Crystal & Symmetry & Case & Theory & Remark & Result & observed \\
\hline
Cd$_{3}$BeTeSe$_{3}$ & R3m, rhombohedral & - & PBEsol & - & hole mass (harmonic mean over directions) 0.281 m_e & - \\
Ni$_{5}$PtPdCo$_{2}$ & P$\bar{1}$, triclinic & P$\bar{1}$-ordered, unlike-pair fraction 100% & EAM (force field) & - & transverse speed of sound in a polycrystal 2.382 km/s; elastic Debye temperature 351.1 K & - \\
BaMoPO6 & P312, trigonal & - & N12 & doubtful: the gap is so narrow that the bands may be crossed or inverted & theoretical band gap 0.10 eV & - \\
Mn$_{2}$BaO$_{8}$ & P$\bar{3}$m1, trigonal & - & DD-RSH-CAM & - & theoretical band gap 4.80 eV & - \\
V$_{4}$Hf$_{3}$N$_{7}$ & C2/m, monoclinic & using the Hf$_{3}$Nb$_{4}$N$_{7}$ cell parameters & r²SCAN & - & mean distance to the nearest neighbour 2.089 Å; mean distance from the V site to its 6 nearest neighbours 2.263 Å & - \\
LiBGeS$_{4}$ & C2, monoclinic & - & r²SCANh & doubtful: it includes the strain energy of another functional's geometry & energy relative to the I-4 order with 100% unlike pairs 153.1 meV/atom & - \\
Zr$_{3}$HfO$_{8}$ & I$\bar{4}$2m, tetragonal & biaxially strained by +1.5% in the (100) plane, cell otherwise fixed & HSE06 & - & theoretical smallest direct gap 5.694 eV; median energy of the optical transitions 9.732 eV & - \\
W3SnSe8 & P-6m2 & - & GFN1-xTB (tight binding) & doubtful: it relaxed to a cell whose proportions differ from the given one's by over 8% & density of states within about 0.4 eV of the Fermi level 0.147 states/eV per atom & - \\
Ga$_{3}$InS$_{4}$ & R3m, rhombohedral & - & r²SCAN+D3(BJ) & - & hole mass (harmonic mean over directions) 0.449 m_e & - \\
Al$_{6}$Cu$_{2}$NiPt & P3m1, trigonal & - & TM & doubtful: it includes the strain energy of another functional's geometry & formation energy -0.44 eV per atom & - \\
GeBr$_{3}$ & R$\bar{3}$, rhombohedral & - & HSE06+BSE & - & binding energy of the lowest direct exciton 1.543 eV; energy of the lowest bright exciton 2.584 eV & - \\
FeCoNi2 & Pmm2 & +1.5% shear strain between [001] and [100] & PBEsol & - & density of states within about 0.2 eV of the Fermi level 0.733 states/eV per atom; spin polarisation near the Fermi level -56.21 %; largest spin moment on one atom 2.730 μB; energy relative to the unstrained cell 1.246 meV/atom; shear stress 2.506 GPa & - \\
BiCdIn$_{3}$ & P2$_{1}$/m, monoclinic & - & PBEsol & - & lattice constant a 4.688 Å; lattice constant b 4.995 Å; lattice constant c 11.34 Å; density 8.495 g/cm³; mean distance to the nearest neighbour 3.173 Å; β of the conventional cell 101.4 ° & - \\
Ga$_{2}$Co$_{2}$S$_{5}$ & P6$_{3}$/mmc, hexagonal & - & r²SCAN+rVV10 & - & volume 17.5 Å³ per atom & - \\
titanium diboride & P6/mmm, hexagonal & using the CrB$_{2}$ cell parameters & HSE06 & - & density of states within about 0.2 eV of the Fermi level 0.098 states/eV per atom; shear modulus (Hill average) 325.8 GPa; Young's modulus (Hill average) 737.9 GPa; elastic constant C11 814.3 GPa; elastic constant C12 88.39 GPa; elastic constant C13 154.4 GPa & TiB2 (P6/mmm): C12 = 49 GPa (by resonant ultrasound spectroscopy, on a single crystal); unstrained TiB2 (C32, P6/mmm): Young's modulus = 550 GPa; unstrained TiB2 (P6/mmm): shear modulus = 263 GPa (isotropic average), C13 = 98.4 GPa (single crystal, 300 K, rectangular parallelepiped resonance); unstrained TiB2 (hexagonal, P6/mmm): C11 = 690 GPa (single crystal, 298 K) \\
NiAs-type TiTe & P63/mmc & - & r²SCAN+SOC & - & density of states within about 0.2 eV of the Fermi level 0.739 states/eV per atom; mean Fermi velocity 2.072 10⁵ m/s & - \\
alpha-MoO3 & Pnma & - & HSE06 & - & theoretical smallest direct gap 3.979 eV & MoO3 (orthorhombic alpha-MoO3, Pnma): smallest direct gap = 3.2 eV (nanostructure, diffuse reflectance spectroscopy) \\
CaCu2Sn2 & C2/m & - & LDA & doubtful: it includes the strain energy of another functional's geometry & formation energy -0.36 eV per atom & - \\
LaCdAg3Si2 & Amm2 & - & SevenNet-l3i5 (machine-learned potential) & - & formation energy -0.34 eV per atom & - \\
USb2 & P4/nmm & - & rVV10 & - & magnetic moment 0.00 μB per atom & - \\
Cu$_{3}$Pt$_{2}$CoMn$_{2}$ & Amm2, orthorhombic & - & PBEsol+DMFT & - & largest lasting moment of a d shell in the paramagnet 3.864 μB; largest instantaneous moment of a d shell 3.968 μB & - \\
C$_{2}$Cl$_{4}$N$_{3}$As & Cmcm, orthorhombic & - & r²SCAN & - & electron effective mass 1.44 electron masses & - \\
IrRbCsCl$_{4}$Br$_{2}$ & I$\bar{4}$m2, tetragonal & - & AM05 & - & magnetic moment 0.11 μB per atom & - \\
murdochite-type MnMg$_{6}$O$_{8}$ & - & uniaxially strained by +1% along [001], zero transverse strain & PET-OMat-S (machine-learned potential) & - & energy relative to the unstrained cell 0.742 meV/atom; uniaxial stress, positive in tension 2.305 GPa & - \\
VNbNa$_{2}$S$_{4}$ & P$\bar{6}$m2, hexagonal & - & PBEsol & - & electron effective mass 0.85 electron masses & - \\
rutile tantalum dioxide & - & - & HSE06 & - & formation energy -2.64 eV per atom & - \\
Mn$_{3}$W$_{5}$ & I4/mmm, tetragonal & using the Fe$_{5}$Mn$_{3}$ cell parameters & PBEsol & - & bulk modulus 793 GPa & - \\
Mo$_{6}$BaKSe$_{6}$ & P$\bar{6}$, hexagonal & - & HSE06 & - & theoretical band gap 0.00 eV & - \\
AuPt$_{3}$ & Cmmm, orthorhombic & - & r²SCAN & - & formation energy 0.04 eV per atom & - \\
TaSiGe & P3$_{1}$12, trigonal & - & r²SCAN & - & theoretical band gap 0.00 eV & TaSiGe (phase not stated): band gap = 0 eV (metallic, no gap) \\
SrTiIrAl & F-43m & - & B1WC & - & volume 17.6 Å³ per atom & - \\
LuCuTe$_{2}$ & R$\bar{3}$m, rhombohedral & - & PBEsol & - & volume 24.6 Å³ per atom & - \\